Calculated properties

ordered Cd$_{0.5}$Zn$_{0.5}$O in P3m1 by PBEsol → a-axis lattice constant 3.380 Å, c-axis lattice parameter 5.636 Å
hexagonal La$_2$O$_2$S by PBE → a-axis lattice constant 4.069 Å, c-axis lattice parameter 6.969 Å, ρ 5.681 g/cm³, mean nearest-neighbour distance 2.552 Å, min. internuclear distance 2.427 Å [experiment: a = 4.052, c = 6.946 Å (hexagonal, powder, XRD Rietveld refinement), density = 5.77 g/cm³]
Sb$_2$Te$_3$ in R-3m, As$_{Te}$ center (6-fold site), x_As = 8.33% by optB88-vdW → computed highest occupied to lowest unoccupied eigenvalue gap 0.000 eV
WSeTe in P-3m1, 2D form, 2-layer by PBE+D3(BJ) (remark: doubtful) → valence band maximum below the vacuum level 5.27 eV
barium lead titanium oxide (BaPbTi$_2$O$_6$) in I4mm by MACE-MPA-0 (machine-learned potential) → cell volume per atom 14.2 Å3/atom
Ti2PBr in P-6m2, (11-20) surface, 10.1 Å film by PBE → surface formation energy 1.13 J/m²
TaSi$_2$C$_2$Sn (11-20) surface in P3m1, 9.3 Å thick by PBE → mean nearest-neighbour distance 2.038 Å, geometric slab thickness excluding atomic radii 8.634 Å, min. internuclear distance 1.777 Å
tantalum vanadium oxide (TaVO$_5$) in P2$_1$/m, (010) slab, 3.7 Å thick by vdW-DF-cx → valence band maximum below the vacuum level 6.63 eV
chalcopyrite CuGaS$_2$ (110) surface in I-42d, 7.6 Å thick by PBE → valence band maximum below the vacuum level 5.36 eV
yttrium aluminum nitride (YAlN$_2$) in R-3m by PBEsol → computed minimum direct energy gap 2.042 eV
delafossite PdCoO2 in R-3m, (11-20) surface, 7.2 Å film by PBEsol+U → N(E) within ~0.2 eV of E$_F$ 0.215 states/eV per atom
hcp Lu (11-20) surface, 7.0 Å thick by PBEsol → N(E) within ~0.2 eV of E$_F$ 1.800 states/eV per atom
cesium strontium chloride (CsSrCl$_3$) in Cmcm, (110) slab, 12.4 Å thick by PBEsol → valence band maximum below the vacuum level 6.70 eV
niobium vanadium nitride (NbVN$_2$) in P-6m2, (11-20) slab, 8.6 Å thick by PET-OMat-S (machine-learned potential) → surface formation energy 2.13 J/m²
ordered In$_{0.5}$Al$_{0.5}$N (11-20) surface in P3m1, 6.6 Å thick by HSE06@PBE → computed bandgap 2.17 eV [experiment: In0.5Al0.5N (alloy, wurtzite, P63mc): optical gap = 2.56 eV (film, sputtered on sapphire, degenerate n-type 10^20-10^21 cm-3, Burstein-Moss shifted)]
C15 TiCo2 in Fd-3m, Sc substituting for Ti, 25% Sc by MS2 → N(E) within ~0.4 eV of E$_F$ 1.264 states/eV per atom
SiGe in Pmma by PBEsol → a-axis lattice constant 3.925 Å, b-axis length 3.934 Å, c-axis lattice parameter 5.555 Å
HfZr3CN3 in P3m1, P substituting for C, 1 in 4 by r²SCAN → substitutional energy 1.15 eV
manganese iron ruthenium arsenide (Mn$_3$Fe$_2$RuAs$_3$) in Amm2 by PBE → N(E) within ~0.4 eV of E$_F$ 0.562 states/eV per atom, spin polarisation in the vicinity of the Fermi level -35.60 %, highest spin moment of any atom 3.160 Bohr magnetons
InAlAsSb in P3m1, Te$_{Sb}$ center, 1 out of 9 by LDA → substitutional energy -0.02 eV
wurtzite GaSb in P63mc by HSE06@PBE → computed minimum direct energy gap 0.679 eV [experiment: GaSb (P63mc): band gap = 0.84 eV (nanostructure, monochromated valence EELS onset)]
In$_2$CS in R3m by PBE → cell volume per atom 21.6 Å3/atom
manganese iron tantalum oxide (MnFeTa$_2$O$_8$) in Cm by PBEsol (remark: doubtful) → N(E) within ~0.4 eV of E$_F$ 0.278 states/eV per atom, spin polarisation in the vicinity of the Fermi level -27.20 %
zirconium tantalum carbide (ZrTa$_4$C$_5$) in C2/m, (100) slab, 9.1 Å thick by r²SCAN → work function φ 4.48 eV [experiment: Ta0.8Zr0.2C (alloy): work function = 4.01 eV (polycrystal, 1800 K, effective work function for A = 120 A/cm2/K2, vacuum hot-pressed, thermionic emission)]
Na$_2$AlInSi$_4$O$_{12}$ in C2 by PBE → cell volume per atom 11.2 Å3/atom
alpha-cristobalite SiO2 in P41212, (001) surface, 10.6 Å film by PBE → E$_{vac}$ − E$_{CBM}$ 4.45 eV [experiment: SiO2 (amorphous): electron affinity = 0.9 eV (298 K)]
ordered W$_{0.5}$Mo$_{0.5}$ (010) surface in Cmmm, 6.7 Å thick by RPBE → work function φ 4.61 eV
BaNCSCl (010) surface in P2$_1$/m, 4.6 Å thick by PBE (remark: doubtful: it includes the strain energy of another functional's geometry) → surface formation energy 0.15 J/m²
α-cristobalite GeO$_2$ (001) surface, 9.1 Å thick by HSE06@PBE → E$_{vac}$ − E$_{CBM}$ 5.81 eV
ordered Bi$_2$Se$_{2.5}$Te$_{0.5}$ in C2/m, 2D form, layer count 1 by HSE06@PBE → valence band maximum below the vacuum level 6.16 eV
Ga3P2As in P3m1, (11-20) surface, 3.9 Å film by HSE06@PBE → computed bandgap 2.52 eV
In4N2PAs in I-42m, neutral P-on-As antisite, 32-atom cell by r²SCAN → average outward displacement of the defect's nearest neighbors -0.056 Å, max. displacement of host atoms 0.056 Å